Simulation summary

compound; symmetry; case; functional; result; expt.
FeSbO4; Cmmm; -; r²SCAN; "unit-cell parameter a 6.453 Å; cell parameter along the b axis 6.695 Å; c 3.083 Å"; -
KCO2; Pbam; -; GGA-PBE; "unit-cell parameter a 6.202 Å; cell parameter along the b axis 11.06 Å; c 3.499 Å; mass per unit volume 2.300 g/cc; average nearest-neighbor distance ⟨dNN⟩ 1.662 Å; shortest nearest-neighbor distance 1.264 Å"; a = 6.116, b = 10.912, c = 3.44 Å (diffraction, on the paper's own axes)
cubic Ge7C; P-43m; N-on-C substitution, substituted fraction x = 1/4; GGA-PBE; "unit-cell parameter a 5.495 Å; average bond length at the dopant site (4 nearest neighbors) 2.166 Å; volumetric strain based on volume per atom 0.476 %"; -
rhombohedral CoSi2; R-3m; Pd-on-Co substitution, 1-in-8 doping, with -1% equibiaxial strain parallel to (111); GGA-PBEsol; "unit-cell parameter a 3.719 Å; c 9.454 Å; average bond length at the dopant site (8 nearest neighbors) 2.427 Å; volumetric strain based on volume per atom 1.888 %"; -
rhombohedral ordered In0.5Ga0.25Al0.25Sb; R3m; Zn-on-Ga substitution, substituted fraction x = 1/4; GGA-PBEsol; "unit-cell parameter a 4.458 Å; c 44.01 Å; average bond length at the dopant site (4 nearest neighbors) 2.638 Å; volumetric strain based on volume per atom -0.639 %"; -
monoclinic Y2GaVO7; Cm; -; GGA-PBEsol; "unit-cell parameter a 6.878 Å; cell parameter along the b axis 9.235 Å; c 5.054 Å"; -
hexagonal SrAgAs; P63/mmc; -; r²SCAN; "unit-cell parameter a 4.536 Å; c 8.394 Å"; a = 4.529, c = 8.291 Å (diffraction)
rhombohedral NaLuS2; R-3m; Cd-on-Na substitution, substituted fraction x = 1/7; r²SCAN; "unit-cell parameter a 3.870 Å; average bond length at the dopant site (6 nearest neighbors) 2.848 Å; volumetric strain based on volume per atom -0.314 %"; -
tetragonal ordered LiZn0.5Cd0.5P; P-4m2; Pb-on-Li substitution (4-fold site), 25% Pb-doped; GGA-PBE; "unit-cell parameter a 4.412 Å; c 6.318 Å; average bond length at the dopant site (4 nearest neighbors) 2.794 Å; volumetric strain based on volume per atom 17.24 %"; -
NiAs-type CrTe; P63/mmc; I substituting for Te, 16.7% I; GGA-PBEsol; "unit-cell parameter a 4.079 Å; c 6.041 Å; average bond length at the dopant site (6 nearest neighbors) 2.865 Å; volumetric strain based on volume per atom 3.439 %"; -
rhombohedral B2AsSb; R3m; -; GGA-PBEsol; "unit-cell parameter a 3.546 Å; c 17.41 Å; mass per unit volume 5.738 g/cc; average nearest-neighbor distance ⟨dNN⟩ 2.116 Å; shortest nearest-neighbor distance 2.055 Å"; -
orthorhombic ordered Zr0.5Ti0.5Si; Pmn21; Hf-on-Ti substitution, substituted fraction x = 1/8; GGA-PBE; "unit-cell parameter a 3.736 Å; cell parameter along the b axis 6.802 Å; c 5.198 Å; average bond length at the dopant site (7 nearest neighbors) 2.711 Å; volumetric strain based on volume per atom 0.941 %"; -
cubic V6SnSb; Pm-3; Ge-on-Sn substitution, substituted fraction x = 1/4; GGA-PBE; "unit-cell parameter a 4.924 Å; average bond length at the dopant site (12 nearest neighbors) 2.686 Å; volumetric strain based on volume per atom -1.416 %"; -
epsilon-InSe; P-6m2; As substituting for Se (site 1 of 2), 6.25% As; PBE+D3(BJ); "unit-cell parameter a 4.062 Å; c 16.30 Å; average bond length at the dopant site (3 nearest neighbors) 2.608 Å; volumetric strain based on volume per atom -0.679 %"; -
InBr; Cmcm; S substituting for Br, 8.33% S; rev-vdW-DF2; "unit-cell parameter a 4.617 Å; cell parameter along the b axis 12.23 Å; c 4.324 Å; average bond length at the dopant site (5 nearest neighbors) 2.876 Å; volumetric strain based on volume per atom -5.212 %"; -
spinel CdIn2O4; Fd-3m; -; GGA-PBEsol; unit-cell parameter a 9.181 Å; a = 9.165 Å (spinel)
tetragonal ordered NiGa0.25Al0.75; P4/mmm; In-on-Al substitution (site 1 of 2), 16.7% In-doped; GGA-PBEsol; "unit-cell parameter a 5.797 Å; c 2.900 Å; average bond length at the dopant site (8 nearest neighbors) 2.592 Å; volumetric strain based on volume per atom 3.588 %"; -
trigonal MgCd3Zn2O6; P3m1; Cu-on-Zn substitution (site 2 of 2), 25% Cu-doped; r²SCAN; "unit-cell parameter a 3.438 Å; c 16.43 Å; average bond length at the dopant site (4 nearest neighbors) 1.981 Å; volumetric strain based on volume per atom -0.437 %"; -
tetragonal LiFeP; P4/nmm; Cu-on-Li substitution, 25% Cu-doped; r²SCAN; "unit-cell parameter a 3.650 Å; c 5.666 Å; average bond length at the dopant site (9 nearest neighbors) 2.684 Å; volumetric strain based on volume per atom -4.081 %"; -
hexagonal NaTlIn2C2; P-6m2; Cd-on-Tl substitution, substituted fraction x = 1/4; GGA-PBEsol; "unit-cell parameter a 3.693 Å; c 10.01 Å; average bond length at the dopant site (18 nearest neighbors) 3.568 Å; volumetric strain based on volume per atom -0.241 %"; -
monoclinic H2MnO2; C2/m; -; rev-vdW-DF2; "unit-cell parameter a 5.723 Å; cell parameter along the b axis 3.317 Å; c 4.625 Å"; -
In2GaAlO6; P-6m2; Zn substituting for Al, 1 in 4; GGA-PBEsol; "unit-cell parameter a 3.311 Å; c 11.99 Å; average bond length at the dopant site (5 nearest neighbors) 2.007 Å; volumetric strain based on volume per atom 1.136 %"; -
WZ AlAs; -; -; GGA-PBEsol; "unit-cell parameter a 4.008 Å; c 6.588 Å; mass per unit volume 3.692 g/cc; average nearest-neighbor distance ⟨dNN⟩ 2.457 Å; shortest nearest-neighbor distance 2.457 Å"; AlAs (zincblende, F-43m): density = 3.76 g/cm³
rhombohedral AgCl; R-3m; S-on-Cl substitution, 1-in-16 doping, with +2.4% equibiaxial strain parallel to (111); GGA-PBEsol; "unit-cell parameter a 3.942 Å; c 9.073 Å; average bond length at the dopant site (6 nearest neighbors) 2.504 Å; volumetric strain based on volume per atom 0.262 %"; -